MACE-MPA-0 (machine-learned potential) gives B2 NiMn (Pm-3m, no. 221) (uniaxial [111] strain of +3%) a strain energy of 9.328 meV per atom and a uniaxial normal stress (compression negative) of 7.571 GPa.

hybrid DFT (HSE06) gives CaZrP2O8 (P-3m1, no. 164) a V/N of 13.3 Å³/atom.

DFT (r2SCAN) predicts that KCa2InCl6 (R3, no. 146) (with the lattice vectors of KCa2InBr6) has a calculated min. direct gap of 4.579 eV.

SevenNet-0 (machine-learned potential) predicts that WAgNi4 (F-43m) has a longitudinal wave speed c_L in a polycrystal of 4.979 km s⁻¹, a polycrystalline transverse sound velocity of 2.175 km s⁻¹ and a Debye temperature (elastic) of 314.4 K.

DFT (r2SCAN) gives In2AuAlSb2P2 (P1) (on the lattice of In2GaAlSb2P2) an electronic density of states near the Fermi level (within about 0.2 eV) of 0.558 states/eV per atom.

HSE12 predicts that Zn2PbSiN4 (Pm, no. 6) has a calculated bandgap of 0.74 eV.

PET-OMat-S (machine-learned potential) predicts that Pb3Cd2S2Se3 (R3m) (remark: without LO-TO splitting) has a highest phonon wavenumber at q = 0 (without LO–TO splitting) of 226 cm⁻¹.

DFT (r2SCAN) gives Ta2WAl9 (Fmmm) an E_form of -0.29 eV atom⁻¹.

hybrid DFT (HSE06) gives HfAl3 (Pm-3m, no. 221) (external pressure of 12 GPa) (remark: without LO-TO splitting) a highest phonon wavenumber at q = 0 (without LO–TO splitting) of 371 cm⁻¹.

DFT (PBEsol) predicts that NaZnAsO4 (I-4, no. 82) (uniaxial [100] strain of +2%) has a V/N of 14.3 Å³/atom.

hybrid DFT (HSE06) predicts that Pd2B (P6_3/mmc, no. 194) (remark: doubtful; without LO-TO splitting) has a highest phonon wavenumber at q = 0 (without LO–TO splitting) of 553 cm⁻¹.

DFT (r2SCAN) gives AuCu6Zn (P4/mmm, no. 123) (with the lattice vectors of NiCu6Zn) an electronic density of states near the Fermi level (within about 0.2 eV) of 0.238 states/eV per atom.

HSE06+D3(BJ) gives ZrSe3 (P21/m) a V/N of 22.4 Å³/atom. Experiment gives it a volume of 23.74 Å³/atom (diffraction).

optB86b-vdW predicts that CaMgAu2Sn (I-4m2) has an electronic density of states near the Fermi level (within about 0.2 eV) of 0.550 states/eV per atom.

rev-vdW-DF2 predicts that SiC (P-6m2, no. 187) (-3% [0001] uniaxial strain, lateral dimensions fixed) has a calculated min. direct gap of 1.747 eV. Experiment gives unstrained SiC (cubic, F-43m) a smallest direct gap of 6.0 eV (300 K).

PBEsol+D3(BJ) gives AgAlTe2 (P4_2/m, no. 84) a calculated min. direct gap of 1.668 eV. Experiment gives AgAlTe2 (I-42d) a band gap of 2.3 eV.